{"formula": "BaTe4O9", "sg": "C2/c", "xc": "r²SCAN0", "remark": "of the electrons alone, at long wavelengths", "real part of the refractive index": 1.92, "refractive index anisotropy (Δn)": 0.163}
{"formula": "rock-salt EuS", "xc": "vdW-DF3-opt2", "magnetization M [μ_B/atom]": 3.47, "experiment": "saturation moment per atom = 3.48 μB (NaCl type)"}
{"formula": "α-GeTe", "sg": "R3m", "xc": "PBE", "volume [Å3/atom]": 28.2, "experiment": "GeTe (Fm-3m): volume = 26.81 Å³/atom (diffraction)"}
{"formula": "CuAs2O4", "sg": "P4_2/mbc", "xc": "r²SCAN+rVV10", "magnetization M [μ_B/atom]": 0.14, "experiment": "saturation moment per atom = 0.15 μB (tetragonal trippkeite (schafarzikite type), 1.85 K, SQUID magnetization)"}
{"formula": "DyFeO3 orthoferrite", "xc": "HSE06+D3", "remark": "4f moments left out", "local spin moment on Fe [μB]": 3.96}
{"formula": "Tl3AsS4", "sg": "Pnma", "xc": "HSE06", "enthalpy of formation [eV atom⁻¹]": -0.35}
{"formula": "L12 YPt3", "sg": "Pm-3m", "xc": "LAK", "length of lattice vector a [Å]": 4.165, "experiment": "a = 4.075 Å (ordered Cu3Au type)"}
{"formula": "hawleyite (CdS)", "xc": "vdW-DF2", "length of lattice vector a [Å]": 6.068, "experiment": "a = 5.832 Å (X-ray diffraction)"}
{"formula": "Yb2Ni12P7", "sg": "P-6", "xc": "B3LYP", "local spin moment on Ni [μB]": 0.00}
{"formula": "ZrO2", "sg": "P4_2/nmc", "xc": "BLYP", "volume [Å3/atom]": 12.0, "experiment": "volume = 11.13 Å³/atom (diffraction)"}
{"formula": "CsGdZnTe3", "sg": "Cmcm", "xc": "HSE06", "volume [Å3/atom]": 37.8, "experiment": "volume = 35.98 Å³/atom (153 K, diffraction)"}
{"formula": "Gd(NO3)(OH)2", "sg": "P2_1", "xc": "PBEsol", "volume [Å3/atom]": 9.9, "experiment": "volume = 10.11 Å³/atom (296 K, diffraction)"}
{"formula": "Cs2MgGe3Se8", "sg": "P2_12_12_1", "xc": "PBE", "volume [Å3/atom]": 35.0, "experiment": "volume = 30.95 Å³/atom (293 K, diffraction)"}
{"formula": "Hf2Au", "sg": "I4/mmm", "xc": "PBEsol", "enthalpy of formation [eV atom⁻¹]": -0.45}
{"formula": "CrB-type YSi", "sg": "Cmcm", "xc": "LAK", "volume [Å3/atom]": 22.0}
{"formula": "Fe2MnGa", "sg": "Fm-3m", "xc": "r²SCAN0", "local spin moment on Fe [μB]": 3.30, "local spin moment on Mn [μB]": 4.20}
{"formula": "HfB2O5", "sg": "P21/c", "xc": "HSE06", "enthalpy of formation [eV atom⁻¹]": -2.93}
{"formula": "perovskite KCuF3", "sg": "I4/mcm", "xc": "PBE", "remark": "the highest of several in any direction", "Γ-point LO phonon wavenumber [cm⁻¹]": 476}
{"formula": "Pd2HfGa", "sg": "Fm-3m", "xc": "rVV10", "enthalpy of formation [eV atom⁻¹]": -0.67}
{"formula": "CuSiO3·H2O dioptase", "xc": "rVV10", "calculated electronic band gap [eV]": 0.88, "experiment": "band gap = 3.8 eV (rhombohedral dioptase, hexahydrate, powder, 300 K, UV-VIS reflectance)"}
{"formula": "GdPt", "sg": "Pnma", "xc": "HSEsol", "volume [Å3/atom]": 22.1, "experiment": "volume = 22.25 Å³/atom (diffraction)"}
{"formula": "α-InCl", "sg": "P2_13", "xc": "vdW-DF3-opt2", "calculated smallest direct band-gap energy Eg,dir [eV]": 2.06}
{"formula": "CdMoTeO6", "sg": "P-42_1m", "xc": "optB88-vdW", "enthalpy of formation [eV atom⁻¹]": -1.69}
{"formula": "BaSm2Ti4O12", "sg": "Pm", "xc": "BLYP", "volume [Å3/atom]": 13.1}
{"formula": "perovskite GdMnO3", "xc": "BEEF-vdW", "calculated smallest direct band-gap energy Eg,dir [eV]": 0.18}
{"formula": "SrAuSi3", "sg": "I4mm", "xc": "r2SCAN", "volume [Å3/atom]": 19.4}
{"formula": "calcite-type CoCO3", "xc": "r²SCANh", "volume [Å3/atom]": 9.2, "experiment": "volume = 9.37 Å³/atom (diffraction)"}
{"formula": "K2CuGa3Se6", "sg": "C2/c", "xc": "r²SCAN+D4", "volume [Å3/atom]": 25.9, "experiment": "volume = 26.18 Å³/atom (293 K, diffraction)"}
{"formula": "LiSrAl3N4", "sg": "P-1", "xc": "B3LYP", "length of lattice vector a [Å]": 5.869, "b-axis lattice constant [Å]": 7.509, "unit-cell parameter c [Å]": 9.956, "lattice angle α [°]": 83.80, "angle between the a and c axes [°]": 76.90, "unit-cell parameter γ [°]": 79.64}
{"formula": "fergusonite LaNbO4", "sg": "C2/c", "xc": "r²SCAN0", "enthalpy of formation [eV atom⁻¹]": -3.49}
{"formula": "KH3Se2O6", "sg": "Pbcn", "xc": "LAK", "calculated electronic band gap [eV]": 5.15, "experiment": "optical gap = 4.9 eV (single crystal, 298 K, approximate value, optical absorption edge)"}
{"formula": "BiSeI", "sg": "Pnma", "xc": "LDA", "volume [Å3/atom]": 30.5, "experiment": "volume = 32.34 Å³/atom (293 K, diffraction)"}